According to PBE+D3(BJ), Tl2Ga2SSe3 in P3m1 (at 1.5 GPa) has a length of lattice vector a of 3.871 angstrom, a unit-cell parameter c of 15.68 angstrom, a theoretical density of 6.667 g/cc, a mean NN distance of 2.555 angstrom, a shortest Ga–X distance (X in the first shell) of 2.502 angstrom and a distance from Ga to its farthest first-shell neighbor of 2.611 angstrom. According to HSE03, BaMnSb2 in I4/mmm has a calculated electronic band gap of 0.00 eV. At the LDA level, SiSeI2 in C2/m shows a density of states N(E) averaged over approximately EF ± 0.2 eV of 0.427 states/eV per atom. At the MACE-MPA-0+D3(BJ) (machine-learned potential) level, PbGeO3 in Cmcm shows a bulk modulus B0 of 113 GPa. Experimentally, PbGeO3 (Pm-3m) has a bulk modulus of 196 GPa (powder, Birch-Murnaghan fit to diamond-anvil-cell P-V data). At the PBE+D3(BJ) level, Mo3WSe8 in Pmm2 (+1.5% biaxial strain in the (010) plane, other dimensions held) shows a mean NN distance of 2.538 angstrom, a shortest Se–X distance (X in the first shell) of 2.536 angstrom and a distance from Se to its farthest first-shell neighbor of 2.543 angstrom. According to PBE, InHgAsS3 in Cc (-0.75% biaxial strain in the (001) plane) has a directionally averaged hole effective mass (harmonic mean) of 0.582 m_e, an energy relative to the unstrained structure of 0.199 meV atom⁻¹ and a ⟨σ∥⟩ (tension positive) of -0.124 GPa. According to PBEsol, FePtGeSi in P2_1 (remark: doubtful: it includes the strain energy of another functional's geometry) has an E_form of -0.27 eV atom⁻¹. According to LDA, Ga2CS in P3m1 (+1.2% biaxial strain in the (10-10) plane) has an energy relative to the unstrained structure of 2.803 meV atom⁻¹ and a ⟨σ∥⟩ (tension positive) of 2.413 GPa. According to PBE+D3(BJ), ZnSiO3 in C2/m has a calculated minimum vertical band gap of 3.025 eV. At the r2SCAN+rVV10 level, Co2HfGa2 in I4/mmm (remark: doubtful: it includes the strain energy of another functional's geometry) shows an E_form of -0.23 eV atom⁻¹. At the r2SCAN+SOC level, HfRh3 in Pm-3m shows a calculated electronic band gap of 0.00 eV. In experiments on it, the band gap is 0 eV (Cu3Au type, a metal, no gap). According to PBE, NdCoAuSi3 in P-6m2 (remark: not the ground state) has a total magnetic moment per atom of 0.57 μB per atom. According to PBE, NaO in P-62m (-0.8% biaxial strain in the (11-20) plane) has a static dielectric constant κ of 6.0. According to SevenNet-0 (machine-learned potential), GeSiCSn in Pmm2 (remark: doubtful: it relaxed to a cell whose proportions differ from the given one's by over 8%) has an average volume per atom of 17.9 A^3/atom. At the LDA level, Sn2SSe in Pmn2_1 (at 6 GPa) shows a lowest optical phonon frequency at Γ (imaginary shown as negative) of 38.67 cm⁻¹. At the PBEsol level, IrCoSi2 in Pmn2_1 shows a density of states N(E) averaged over approximately EF ± 0.2 eV of 0.389 states/eV per atom.